Q: What does HSE03 give for ordered AlP0.5Sb0.5 in P-4m2, #115?
A: The calculated smallest direct gap is 1.083 eV.

Task: estimate the GGA-PBE result for 2H-AlP.
Answer: volume 21 Å³/atom

Task: estimate the GGA-PBEsol result for an atomically thin sheet of SnAsSe3 (uniaxial ΔL/L0 = +4.8% along the in-plane direction orthogonal to a shortest lattice vector).
Answer: energy relative to the unstrained cell 5.064 meV/atom and uniaxial stress, positive in tension 0.855 N/m

Task: estimate the PET-MAD-S 1.6 (machine-learned potential) result for AuPb4 in Ccce, #68 (+1.5% shear, axes [100] and [001]).
Answer: energy relative to the unstrained cell 0.304 meV/atom and shear stress 0.226 GPa

Q: What does PET-OMat-S (machine-learned potential) give for cuprite Cu2O?
A: The lowest optical phonon at the zone centre (negative if imaginary) is 43.53 cm⁻¹.

Q: What does GGA-PBE give for NbMoCo6 in P-6m2 (-2.25% uniaxial strain along [0001])?
A: The lattice constant a is 5.161 Å, the lattice constant c is 4.024 Å, the density is 9.706 g/cm³, the mean distance to the nearest neighbour is 2.476 Å, the shortest distance from Co to its first shell of neighbours is 2.440 Å and the longest distance from Co to its first shell of neighbours is 2.720 Å.

Task: estimate the GGA-PBE result for MnN in I-4m2, #119.
Answer: volume 10 Å³/atom

Q: What does LDA give for MgSiO3 in C2/m, #12 (remark: without LO-TO splitting)?
A: The top optical phonon is 1042 cm-1.
As measured, MgSiO3 (R-3) has a highest zone-centre phonon of 802 cm⁻¹ (powder, 293 K, Raman spectroscopy).

Q: What does HSEsol give for WMoS3Se in P3m1, #156 ((0001) biaxial strain, ε = -1.5%)?
A: The calculated smallest direct gap is 2.481 eV.

Task: estimate the GGA-PBEsol result for Fe2Ru3Ni3 in Pmmm, #47 (ε_[010] = -2.4%, uniaxial).
Answer: longest distance from Ni to its first shell of neighbours 2.588 Å and mean transverse strain 0.928 %

Q: What does PBE+U give for Eu2Ru5Ga9 in I4/mmm, #139?
A: The largest spin moment on one atom is 6.680 μB.

Task: estimate the GGA-PBE result for TiAgGa2 in Fm-3m.
Answer: elastic constant C12 84.12 GPa, elastic constant C44 20.30 GPa, largest spin moment on one atom 0.728 μB, Drude plasma energy (mean over directions) 4.493 eV, resistivity times mean free path, ρλ (mean over directions) 10.28 10⁻¹⁶ Ω m² and Poisson's ratio (Hill average) 0.423

Q: What does MACE-MPA-0 (machine-learned potential) give for CuPt-ordered GaP0.5As0.5?
A: The lowest optical phonon at the zone centre (negative if imaginary) is 74.95 cm⁻¹.

Task: estimate the LDA result for Pb2SnTiO6 in Pmm2 (remark: doubtful).
Answer: mean electron mass 0.73 m_e

Q: What does PET-OMAD-S (machine-learned potential) give for HgCd3Zn3Se7 in R3m, #160 (remark: without LO-TO splitting)?
A: The top optical phonon is 228 cm-1.

Q: What does GGA-PBEsol give for Mn2SeSO8 in Amm2, #38?
A: The hole mass (harmonic mean over directions) is 1.126 m_e and the largest spin moment on one atom is 4.479 μB.

Task: estimate the GGA-PBE result for a sheet of TaSbBr (on the lattice of TaAsBr).
Answer: mean distance to the nearest neighbour 2.771 Å, height between the outermost atoms 3.914 Å and mean distance from the Sb site to its 3 nearest neighbours 2.939 Å

Task: estimate the MACE-MPA-0 (machine-learned potential) result for HfTiZr2O8 in P-1, #2 ((001) biaxial strain, ε = +1.5%).
Answer: energy relative to the unstrained cell 5.351 meV/atom and mean in-plane stress, positive in tension 4.501 GPa

Q: What does GGA-PBE give for an atomically thin sheet of Hf2PtS5Se (uniaxial ΔL/L0 = +1% along the in-plane direction orthogonal to a shortest lattice vector) (remark: doubtful)?
A: The electron affinity is 4.8 eV.

Q: What does GGA-PBE give for Fe2Ti4Ge5 in Ibam, #72?
A: The lattice constant a is 7.902 Å, the lattice constant b is 16.38 Å and the lattice constant c is 5.068 Å.

Task: estimate the AM05 result for NbSiC2 in P3m1, #156.
Answer: energy of formation 0.1 eV/atom

Task: estimate the PET-OMat-S (machine-learned potential) result for Be3NBi in Pmmm, #47.
Answer: lowest optical phonon at the zone centre (negative if imaginary) 94.80 cm⁻¹

Task: estimate the PET-OMat-S (machine-learned potential) result for ordered PbSi0.5Ge1.5 in Cm, #8.
Answer: bulk modulus 44 GPa

Q: What does LDA give for ordered Hf0.5Zr0.5S2 in P2/m, #10 (remark: doubtful: it includes the strain energy of another functional's geometry)?
A: The energy of formation is -1.7 eV/atom.

Task: estimate the GGA-PBEsol result for PtNiCo2 in C2/m, #12.
Answer: density 13.14 g/cm³, mean distance to the nearest neighbour 2.483 Å, lattice constant a 8.436 Å, lattice constant b 2.593 Å, lattice constant c 4.367 Å and β of the conventional cell 100.6 °

Task: estimate the GGA-PBEsol result for RbVCl3 in P6_3/mmc, #194.
Answer: largest spin moment on one atom 2.491 μB
In the lab, it shows an ordered moment of 2.3 μB (for V, extrapolated to 0 K).

Q: What does GGA-PBE give for BaSnN3 in Pm-3m, #221 (under 6 GPa pressure) (remark: without LO-TO splitting)?
A: The top optical phonon is 674 cm-1.

Q: What does optB88-vdW give for Hf in Im-3m, #229?
A: The calculated band gap is 0.0 eV.
Experiment gives Hf (P63/mmc) a band gap of 0 eV (a metal, no gap).

Task: estimate the vdW-DF-C09 result for Cs2SiCl2F4 in I4/mmm, #139 ((110) biaxial strain, ε = -0.5%).
Answer: hole mass (harmonic mean over directions) 1.808 m_e, energy relative to the unstrained cell 0.130 meV/atom and mean in-plane stress, positive in tension -0.205 GPa

Task: estimate the r²SCAN result for YAlGa2N4 in I-4, #82.
Answer: density 5.121 g/cm³, mean distance to the nearest neighbour 1.970 Å, lattice constant a 4.692 Å, lattice constant c 9.171 Å and mean distance from the Al site to its 4 nearest neighbours 1.916 Å

Task: estimate the PBE+D3 result for 2H-SnS2 in P-3m1.
Answer: bulk modulus 36 GPa
When it is measured, the bulk modulus is 27.9 GPa.

Task: estimate the HSE03 result for BaAl2HfO6 in R32, #155.
Answer: calculated band gap 4.5 eV